| crystal | symmetry | case | experimental value | theory | volume [Å³ per atom] |
|---|---|---|---|---|---|
| Hf3Ga5 | Pmmm | - | - | PBEsol | 17.4 |
| Sr2P2O5 | Immm, no. 71 | - | - | mBEEF | 19.8 |
| Sr3Hg2P4 | C2/m | - | - | LDA | 23.0 |
| Al2InGa5As7Sb | Pm | - | - | MACE-MPA-0 (machine-learned potential) | 25.0 |
| ordered GaSe0.625S0.375 | P3m1, no. 156 | ε_biax = -1% in the (0001) plane | - | rev-vdW-DF2 | 23.4 |
| FeB-type hafnium monosilicide | - | - | volume = 16.97 Å³/atom (diffraction) | PBEsol | 16.8 |
| ZnPt2 | Fd-3m, no. 227 | - | - | r2SCAN+SOC | 16.7 |
| Al3PtNi2 | P3m1, no. 156 | - | - | rVV10 | 13.9 |
| zinc(II) sulfide | P63mc, no. 186 | - | ZnS (8-layer polytype, P63mc): volume = 19.71 Å³/atom (diffraction) | r2SCAN | 19.6 |
| PtLaO4 | P-1, no. 2 | - | - | PET-OMat-S (machine-learned potential) | 14.8 |
| TaCs2Br6 | Fm-3m, no. 225 | - | - | LDA | 30.3 |
| PtPd2Yb | P4/mmm, no. 123 | ε_biax = -1.6% in the (001) plane | - | PBEsol | 15.6 |